Computed values

2H-NiO3Sr by r2SCAN+U → atomic volume 11.9 Å^3/atom
DyGa3Pt2 (P6/mmm, hexagonal) by r2SCAN → atomic volume 17.4 Å^3/atom
Fe2IrOs (Fm-3m, cubic) by r2SCAN → atomic volume 13.2 Å^3/atom
As2BRb3 (C2/c, monoclinic) by r2SCAN+rVV10 → atomic volume 33.9 Å^3/atom [measured: volume = 34.62 Å³/atom (diffraction)]
GaS (C2/m, monoclinic) by r2SCAN+rVV10 → atomic volume 22.6 Å^3/atom [measured: GaS (P63/mmc): volume = 21.57 Å³/atom (diffraction)]
K3O2PS2 (Cmc21, orthorhombic) by r2SCAN+rVV10 → atomic volume 23.1 Å^3/atom
ZnCN2 (R-3m) by r2SCAN → atomic volume 10.6 Å^3/atom [measured: ZnCN2 (I-42d): volume = 13.16 Å³/atom (293 K, diffraction)]
CuScSe2 (C2/m, monoclinic) by r2SCAN → atomic volume 20.8 Å^3/atom
BaIn2O8W2 (R-3m, rhombohedral) by r2SCAN → atomic volume 20.2 Å^3/atom
B2MoTh (Pnma, orthorhombic) by PBE → atomic volume 14.2 Å^3/atom
delta-H2Ti (Fm-3m, cubic) by r2SCAN → atomic volume 7.1 Å^3/atom [measured: volume = 7.25 Å³/atom (diffraction)]
LiS2Sb (P21/m, monoclinic) by r2SCAN+rVV10 → atomic volume 20.6 Å^3/atom
F6In3NaO2 (P-3m1, trigonal) by r2SCAN → atomic volume 14.6 Å^3/atom
AgRb2S4Ta (Fddd, orthorhombic) by r2SCAN+rVV10 → atomic volume 29.0 Å^3/atom [measured: volume = 29.64 Å³/atom (diffraction)]
Cs3O3SeV (R3c, rhombohedral) by r2SCAN+rVV10 → atomic volume 28.1 Å^3/atom
In2Se3 (R3m) by r2SCAN → atomic volume 28.3 Å^3/atom [measured: volume = 27.25 Å³/atom (diffraction)]
TlF-I (P4/nmm) by r2SCAN → atomic volume 21.6 Å^3/atom [measured: volume = 21.91 Å³/atom (diffraction)]
CsPbClF2 (P4mm) by r2SCAN+rVV10 → atomic volume 27.1 Å^3/atom
Cu4SI2 (P21) by r2SCAN+D4 → atomic volume 21.8 Å^3/atom
B2KNbO6 (Cc, monoclinic) by r2SCAN → atomic volume 13.3 Å^3/atom
NaLiSe (Pnma) by PBE → atomic volume 19.9 Å^3/atom
YO(OH) (P21/m) by r2SCAN+D4 → atomic volume 10.9 Å^3/atom
BiTeTh (P4/nmm, tetragonal) by optB86b-vdW → atomic volume 31.0 Å^3/atom
Cu4I3LuSe2 (P3m1, trigonal) by HSE06 → atomic volume 25.9 Å^3/atom
Na2Ba3Po2F4 (I4/mmm) by r2SCAN+rVV10 → atomic volume 25.8 Å^3/atom
Rh4PbBi (F-43m) by r2SCAN → atomic volume 17.8 Å^3/atom
SnTe (Pm-3m, cubic) by r2SCAN+rVV10 → atomic volume 28.6 Å^3/atom [measured: SnTe (Fm-3m): volume = 31.11 Å³/atom (diffraction)]
ClO4Ta (P21, monoclinic) by PBE → atomic volume 16.8 Å^3/atom
LiNiSiZn (F-43m, cubic) by r2SCAN → atomic volume 11.7 Å^3/atom
Ba2KO5V (I4/mcm, tetragonal) by r2SCAN+rVV10 → atomic volume 17.2 Å^3/atom
BiClF2 (P-3m1, trigonal) by r2SCAN → atomic volume 20.1 Å^3/atom
PtSe2Sr (P4/mbm, tetragonal) by r2SCAN → atomic volume 23.8 Å^3/atom